First-principles data

| crystal | space group | case | method | remark | result | experimental value |
|---|---|---|---|---|---|---|
| RbCNS | Pbcm | - | PBEsol | - | volume per atom 22.8 A^3/atom | - |
| C18H10Cl2O2Te2 | P2_1/c | - | LDA | - | electron band mass 3.02 m0 | - |
| LaTi2B2 | I4/mmm | - | MACE-MPA-0 (machine-learned potential) | - | bulk modulus B 57 GPa | - |
| Zn2Cd2SeTe3 | Amm2 | - | HSEsol | - | computed band gap Eg 1.20 eV | - |
| Sc4MgZnGa2 | P4/mmm | - | SevenNet-0 (machine-learned potential) | - | volume per atom 19.9 A^3/atom | - |
| NiIr7 | Fm-3m | - | r2SCAN | doubtful: it includes the strain energy of another functional's geometry | ΔHf 0.02 eV per atom | - |
| BiInRbH | R3m | - | r2SCAN | - | cell length a 4.710 Å; unit-cell parameter c 20.22 Å; density 5.260 g/cm^3; mean nearest-neighbour (NN) spacing 2.382 Å | - |
| Pt2CoSc3 | P4/mmm | under 4 GPa pressure | PBEsol | - | cell length a 3.198 Å; unit-cell parameter c 9.411 Å; density 10.07 g/cm^3; mean nearest-neighbour (NN) spacing 2.737 Å; d_min(Co–first shell) 2.699 Å; largest Co–ligand distance in the first coordination shell 2.699 Å | - |
| Al2Rh3IrW2 | Cmcm | - | PBEsol | - | electronic density of states near the Fermi level (within about 0.4 eV) 0.351 states/eV per atom; VRH shear modulus G 159.3 GPa; E_Hill 400.0 GPa; highest phonon frequency at q = 0 for the cell used in the calculation 412.1 1/cm; ΔE vs. I4mm order -0.757 meV/atom; Poisson's ratio (Hill) 0.256 | - |
| Al4Cu2Ta3 | C2/m | - | PET-OMAD-S (machine-learned potential) | - | bulk modulus B 153 GPa | - |
| Co8ZnInAl6 | Fmmm | - | PBEsol | - | computed band gap Eg 0.00 eV | - |
| TaYN2O | P4mm | under 10 GPa pressure | HSE12s+SOC | - | computed band gap Eg 1.75 eV | TaYN2O (alloy, Pnma) at ambient pressure: band gap = 2.1 eV (diffuse reflectance) |
| CaLa2MnO6 | R-3 | - | vdW-DF-cx | - | computed band gap Eg 1.74 eV | - |
| C2N2S2Se | Pnma | at 0.5 GPa | rVV10 | - | hole effective mass (harmonic mean over directions) 2.103 m0 | - |
| Sn2Li2Se3 | C2/m | - | r2SCAN | - | Debye temperature (elastic) 215.8 K | - |
| Mg2Ge3ZnS6 | P2/m | under 3 GPa pressure | r2SCAN | - | electronic density of states near the Fermi level (within about 0.4 eV) 0.042 states/eV per atom | - |
| Cr5Sc | C2/m | fixed ScMo5 cell | r2SCAN | doubtful | mean nearest-neighbour (NN) spacing 2.661 Å; first-shell ⟨d⟩ at the Cr site 2.921 Å | - |
| Sn2TaZrS8 | P2/m | - | HSE06+D3(BJ) | doubtful: it includes the strain energy of another functional's geometry | ΔHf -0.99 eV per atom | - |
| C14H18Au2Cl4N2 | C2/m | under biaxial strain of +1.5% in the (001) plane | rVV10 | doubtful | electron band mass 1.19 m0 | - |
| Zn2Pt3Mg3 | Immm | under biaxial strain of +1.5% in the (001) plane | PBEsol | - | volume per atom 15.2 A^3/atom | - |
| Cu7CdO8 | P3m1 | under biaxial strain of -1.5% in the (0001) plane | PET-OMat-S (machine-learned potential) | - | strain energy 2.572 meV/atom; average in-plane stress (tensile positive) -2.267 GPa | - |
| NaKFrSb | P-3m1 | fixed FrRbNaSb cell | PET-MAD-S 1.6+D3(BJ) (machine-learned potential) | - | bulk modulus B 10 GPa | - |
| MnAu5 | Pmmn | no spin | r2SCAN-L | - | electronic density of states near the Fermi level (within about 0.4 eV) 1.308 states/eV per atom | - |
| RuFeLaBaO6 | P-42c | - | SevenNet-0 (machine-learned potential) | - | highest phonon frequency at q = 0 for the cell used in the calculation 606.7 1/cm; ΔE vs. I-4 order 13.17 meV/atom | - |